DFT results

DFT (r2SCAN) predicts that FeBe₂ in Fd-3m has a K0 of 153 GPa.
hybrid DFT (HSE06) gives TiSnO₃ in R-3 a computed bandgap of 2.52 eV. In the lab, it shows a band gap of 1.82 eV (powder, diffuse reflectance).
DFT (r2SCAN) gives KLiZrF₆ in Cmcm a crystal density of 3.13 g/cm^3 and a cohesive energy of the solid of 5.13 eV atom⁻¹.
r2SCAN+D4 predicts that CBr3F in Pnma has a formation energy from the elements of -0.31 eV atom⁻¹.
DFT (PBE) gives CsAgSm₂Te₄ in Cmcm (NM calculation) a crystal density of 6.03 g/cm^3.
r2SCAN+rVV10 gives BaCuScTe₃ in Cmcm a V/N of 29.0 Å^3/atom.
hybrid DFT (HSE06) gives Cs₂HgI₄ in P2₁/m a computed bandgap of 2.83 eV.
r2SCAN+U predicts that LiUOsO₆ in P-31c has a maximum on-site magnetic moment of 1.26 μ_B, a magnetic polarization J of 0.00 T and an energy of the lowest non-ferromagnetic order relative to the ferromagnetic state of -27 meV per magnetic atom.